First-principles data

HSE06 run on yttrium scandium indium nitride Y3ScIn2N6 (Pmmm, No. 47), neutral vacant indium site, 24-atom cell (remark: doubtful: the moment doesn't fit the electron count, so bands are partly filled on this k-mesh) finished: calculated widest gap near the Fermi level = 1.263 eV, calculated gap between filled and empty levels = 0.000 eV, net spin moment of the cell = 2.5 μB, largest spin moment on one atom = 0.571 μB
PBE run on scandium aluminum indium nitride Sc4AlInN6 (C2/m, No. 12), titanium atom occupying a scandium lattice site (site 1 of 2), 1 in 8 finished: lattice constant a = 16.26 Å, lattice constant b = 3.159 Å, lattice constant c = 5.481 Å, mean distance from the doped site to its 6 nearest neighbours = 2.157 Å, change in volume per atom = -1.758 %
PBE+D3 run on ordered CdS0.5Se0.5 (P4/mmm, No. 123), neutral vacant selenium site, 32-atom cell, from the pure elements (remark: doubtful: it includes the strain energy of another functional's geometry) finished: formation energy = 1.96 eV
PBEsol run on Zn6S2Se3Te (Pm, No. 6), neutral selenium interstitial, 24-atom cell, from the pure elements finished: formation energy = 2.30 eV
AM05 run on AuFeTe2 (P-3m1) (remark: doubtful) finished: density of states within about 0.2 eV of the Fermi level = 0.864 states/eV per atom, mean Fermi velocity = 2.812 10⁵ m/s
r2SCAN run on Ni3Ga intermetallic, (111)-cut slab, about 8 Å thick finished: density of states within about 0.2 eV of the Fermi level = 0.599 states/eV per atom, spin polarisation near the Fermi level = -43.36 %, largest spin moment on one atom = 0.467 μB
revPBE run on hcp Li (0001) surface, 20.0 Å film finished: density of states within about 0.2 eV of the Fermi level = 0.473 states/eV per atom
PBE+D3(BJ) run on wurtzite CdSe (P63mc), neutral Cd vacancy, 36-atom cell (remark: doubtful) finished: net spin moment of the cell = 0.484 μB, largest spin moment on one atom = 0.091 μB
PBE run on Nb2As3P (C2/m) finished: lattice constant a = 9.287 Å, lattice constant b = 3.371 Å, lattice constant c = 13.78 Å, density = 6.854 g/cm³, mean distance to the nearest neighbour = 2.591 Å, β of the conventional cell = 97.35 °
PET-MAD-S 1.6 (machine-learned potential) run on NbW intermetallic (Pm-3m, No. 221) finished: volume = 17.0 Å³ per atom
r2SCAN+rVV10 run on Ge2NBr (Pmn2_1, No. 31), two-dimensional (2D) nanosheet, 2 layers finished: ionization potential = 5.41 eV
PBE+D3(BJ) run on AuHg3SO (Pmm2, No. 25) finished: formation energy = -0.02 eV per atom
r2SCAN run on TaWMo2Ge4Si4 (Imm2, No. 44) (remark: doubtful: it includes the strain energy of another functional's geometry) finished: formation energy = -0.20 eV per atom
PBE run on KH2P (P2_1/m, No. 11) finished: mean distance from P to its 2 nearest neighbours = 1.435 Å
PBE0@PBE run on Bi2Te2Se (R-3m), sheet, 1 layer finished: calculated band gap = 1.96 eV [expt.: Bi2Te2Se (R-3m): band gap = 0.3 eV (n-type)]
PBE+D3 run on CsCl (Pm-3m), Br substituting for Cl, 1 in 16 (remark: doubtful: it includes the strain energy of another functional's geometry) finished: substitution energy = 0.20 eV
r2SCAN+rVV10 run on WMoSe2S2 (P3m1, No. 156), arsenic atom occupying a sulfur lattice site (site 2 of 4), 1 in 12 finished: lattice constant a = 3.247 Å, lattice constant c = 25.41 Å, mean distance from the doped site to its 3 nearest neighbours = 2.530 Å, change in volume per atom = 0.018 %
PBE0@PBE run on ordered ZnS0.5Te0.5 (11-20) surface (R3m, No. 160), 4.0 Å film finished: ionization potential = 6.75 eV
PBEsol run on Ti4CN3 (Pm-3m, No. 221), niobium atom occupying a titanium lattice site (next to 6 N), 25% Nb finished: lattice constant a = 4.274 Å, mean distance from the doped site to its 6 nearest neighbours = 2.137 Å, change in volume per atom = 3.406 %
rev-vdW-DF2 run on chalcopyrite CuGaSe2 (I-42d, No. 122) finished: calculated band gap = 0.00 eV [expt.: band gap = 1.68 eV (chalcopyrite)]
LDA run on Ga4Al2P3SbAs2 (Cm, No. 8) finished: hole mass (harmonic mean over directions) = 0.192 m_e, energy of mixing from Ga4Al2P3As3 and Ga4Al2P3Sb3 in the Cm structure = 1.482 meV/atom
LDA run on SiWO4 (Cmmm) finished: density of states within about 0.2 eV of the Fermi level = 0.296 states/eV per atom
LDA run on ZrSeTe (P3m1), sheet, 3 layers (remark: doubtful) finished: work function = 5.26 eV
SevenNet-l3i5 (machine-learned potential) run on titanium sulfide TiS (P-6m2, No. 187) finished: volume = 14.9 Å³ per atom [expt.: TiS (R-3m): volume = 14.86 Å³/atom (diffraction)]